DFT results

We ran DFT (r2SCAN) on Ti2VC3 (Immm, No. 71) and found that its cell volume per atom is 9.7 Å³/atom. When delafossite CuTaN2 (R-3m) is calculated with r2SCANh, the cell volume per atom is 12.3 Å³/atom. In the lab, CuTaN2 (R-3m) shows a volume of 12.38 Å³/atom (293 K, diffraction). We ran DFT (r2SCAN) on BaRh2Pb (R-3m, No. 166) and found that its cell volume per atom is 22.3 Å³/atom. When MnFeO4 (Imma, No. 74) is calculated with hybrid DFT (HSE06), the cell volume per atom is 10.6 Å³/atom. We ran DFT (r2SCAN) on CsLuCd3Te5 (R3m, No. 160) and found that its cell volume per atom is 36.7 Å³/atom. We ran DFT (r2SCAN) on SrPtGe (P2_13, No. 198) and found that its cell volume per atom is 24.2 Å³/atom. We ran HSEsol on Tl3TaSe4 (P-43m, No. 215) and found that its cell volume per atom is 59.1 Å³/atom. When ScTi3N5 (Cm, No. 8) is calculated with r2SCAN+rVV10, the cell volume per atom is 11.2 Å³/atom. When spinel Dy2CdS4 is calculated with r2SCAN+rVV10, the cell volume per atom is 25.0 Å³/atom. We ran r2SCAN+U on Cd4Fe16V3O32 (R3m, No. 160) and found that its cell volume per atom is 11.5 Å³/atom. We ran r2SCAN+rVV10 on NbOCl2 (C2/m, No. 12) and found that its cell volume per atom is 20.0 Å³/atom. When LaEu2NbO6 (P2_1/c, No. 14) is calculated with DFT (r2SCAN), the cell volume per atom is 14.8 Å³/atom.